| Compound | Space group | System | expt. | Method | Remark | Result |
|---|---|---|---|---|---|---|
| Hf3WAl2C2 | P3m1 | - | - | DFT (r2SCAN) | - | DOS near E<sub>F</sub> (about ±0.2 eV) 0.280 states/eV per atom; G<sub>H</sub> 121.4 GPa; Hill Young's modulus E<sub>H</sub> 291.6 GPa; second-order elastic constant C<sub>11</sub> 320.4 GPa; second-order elastic constant C<sub>12</sub> 77.02 GPa; second-order elastic constant C<sub>13</sub> 91.89 GPa |
| orthorhombic B<sub>3</sub>P<sub>2</sub>N | #44 | - | - | PBE+D3(BJ) | - | m<sub>e</sub>* 0.39 mₑ |
| elemental silicon | - | pressure: 1.5 GPa | Si (Fd-3m) at ambient pressure: volume = 20.02 Å³/atom (298 K, diffraction) | PET-MAD-S 1.6 (machine-learned potential) | - | average volume per atom 19.8 Å3/atom |
| Al | Fm-3m | - | plasma energy = 14.8 eV, product of resistivity and mean free path = 7.6 10⁻¹⁶ Ω m² (single crystal, by Fuchs' model, residual resistivity against thickness) | DFT (r2SCAN) | - | DOS near E<sub>F</sub> (about ±0.2 eV) 0.367 states/eV per atom; average electron speed at the Fermi level 14.91 10⁵ m/s; direction-averaged ω<sub>p</sub> 12.35 eV; directionally averaged resistivity–mean free path product 5.358 10⁻¹⁶ Ω m² |
| Ti<sub>2</sub>InC MAX phase | - | - | - | PBE+SOC | - | DOS near E<sub>F</sub> (about ±0.2 eV) 0.310 states/eV per atom |
| CsCl-type ScAg | - | uniaxial strain ε = +2% along [001] | - | DFT (PBEsol) | - | volumetric mass density 6.545 g cm⁻³; average nearest-neighbor distance 2.932 angstrom; shortest Sc–neighbor distance in the first coordination shell 2.932 angstrom; distance from scandium to the furthest atom in its first coordination sphere 2.932 angstrom; mean strain normal to the load axis -0.859 % |
| tetragonal ZrGa<sub>3</sub> | #139 | - | - | DFT (r2SCAN) | - | ab-plane ρ × λ 14.97 10⁻¹⁶ Ω m²; bulk resistivity × MFP, c direction 16.51 10⁻¹⁶ Ω m² |
| hexagonal VW<sub>3</sub>N<sub>4</sub> | #187 | - | - | PET-OMAD-S (machine-learned potential) | without LO-TO splitting | highest Γ-point phonon frequency 573 1/cm |
| cristobalite-type BAsO4 | I-4 | +1% biaxial strain in the (001) plane | - | GW (G₀W₀@PBEsol) | - | calculated minimum direct band gap 8.136 eV |
| CuAu-ordered Ga<sub>2</sub>PAs | - | under biaxial strain of -2% in the (001) plane | - | GFN1-xTB (tight binding) | - | average volume per atom 22.7 Å3/atom |
| tetragonal InAl<sub>2</sub>PAs<sub>2</sub> | #119 | under biaxial strain of -0.75% in the (001) plane | - | DFT (PBEsol) | without LO-TO splitting | highest Γ-point phonon frequency 402 1/cm |
| stumpflite (PtSb) | - | - | - | DFT (r2SCAN) | - | basal-plane ρ<sub>e</sub>-ph at 300 K 17.04 μΩ·cm; electronic mean free path at T = 300 K 6.575 nm |